Formula  Symmetry  Case  Theory  Remark  Result  measured
cadmium beryllium telluride (Cd3Be5Te8)  R3m, no. 160  -  PET-MAD-S 1.6 (machine-learned potential)  -  E_f -0.4 eV/atom  -
In5C3P  P63mc, no. 186  -  revTPSS  doubtful: it includes the strain energy of another functional's geometry  E_f 0.7 eV/atom  -
CoNb6 intermetallic  I4/mmm, no. 139  uniaxial [001] strain of +0.75%  DFT-r2SCAN  -  V/N 17 A^3/atom  -
iron palladium sulfide (FePdS2)  P-6m2, no. 187  external pressure of 8 GPa  HISS  doubtful  net magnetic moment μ 0.8 μ_B/atom  -
monoclinic copper germanium sulphide  -  -  HSE12s  -  calculated band gap E_g 1.4 eV  band gap = 1.59 eV (exciton photoluminescence)
Sr2Ca2Sb2S  I4/mmm, no. 139  +2.25% shear, axes [001] and [110]  DFT-r2SCAN  -  electron band mass 0.28 m0  -
potassium tantalum oxide (KTaO3)  Cmmm, no. 65  -  DFT-PBEsol  -  bulk modulus B 142 GPa  KTaO3 (cubic perovskite, Pm-3m): bulk modulus = 235 GPa (adiabatic)
B2 W0.5Mo0.5  Pm-3m, no. 221  -1% isotropic strain within the (001) plane  DFT-PBEsol  -  density of states within about 0.2 eV of the Fermi energy 0.522 states/eV per atom; Fermi-surface average of v_F 6.457 10⁵ m/s; strain energy 5.596 meV atom⁻¹; average in-plane stress (σ_xx + σ_yy)/2 (tensile > 0) -5.832 GPa  -
Ir2ZnAl intermetallic  P42/mmc, no. 131  -  DFT-PBEsol  -  E_f -0.6 eV/atom  -
In4AlP4Sb  Imm2  -  DFT-r2SCAN  -  electron band mass 0.09 m0  -
copper(I) gallium oxide (CuGaO2)  C2, no. 5  C2-ordered  DFT-r2SCAN  -  calculated band gap E_g 0.0 eV  CuGaO2 (Pna21): band gap = 1.47 eV (powder, diffuse reflectance absorption edge)
In4AlPBi4  Imm2, no. 44  -  PET-OMAD-S (machine-learned potential)  -  V/N 34 A^3/atom  -
potassium indium bismuth hydride (KInBiH)  P3m1, no. 156  -  r2SCAN+rVV10  -  C13 11.56 GPa; C33 21.00 GPa; C44 14.54 GPa; ν_VRH 0.230; polycrystalline longitudinal elastic wave velocity v_l 2.790 km s⁻¹; transverse sound velocity v_t of the polycrystalline aggregate 1.653 km s⁻¹  -
C2H14F4O5SZr  P-1, no. 2  -  SevenNet-0+D3(BJ) (machine-learned potential)  -  E_f -1.3 eV/atom  -
Ca3Mn2N4  C2/m  spins alternating (010) planes  DFT-PBEsol  -  V/N 13 A^3/atom  -
Ca2In intermetallic  P-62m, no. 189  -  HSE12  -  calculated band gap E_g 0.0 eV  -